Calculated properties

| Formula | Space group | System | Functional | Remark | Volume [Å³ per atom] | lab value |
|---|---|---|---|---|---|---|
| CO2 | Pnma | started as Pna21 | SevenNet-l3i5+D3(BJ) (machine-learned potential) | doubtful: it relaxed to a cell whose proportions differ from the given one's by over 8% | 14.2 | CO2 (Pa-3): volume 14.82 Å³/atom (150 K, diffraction) |
| orthorhombic Sn₂MgSrSe₄ | Cmmm | +3% biaxial strain in the (100) plane | PET-OMAD-S (machine-learned potential) | - | 26.5 | - |
| rhombohedral MgLaPO | R-3m | - | MACE-MPA-0 (machine-learned potential) | - | 19.6 | - |
| tetragonal La₄Ac₂O₈IBr | I4/mmm | - | MACE-MPA-0+D3(BJ) (machine-learned potential) | - | 20.4 | - |
| trigonal Rb₆OSe₂ | P-3m1 | - | HSE06 | - | 33.6 | - |
| monoclinic C₅H₆N₄S | P2₁ | - | r2SCAN+D3(BJ) | - | 10.4 | - |
| cubic Al₂Ir | Fm-3m | -2% uniaxial strain along [111] | r2SCAN-L | - | 16.6 | - |
| cubic KAsN₂ | Fd-3m | - | WC | - | 16.6 | - |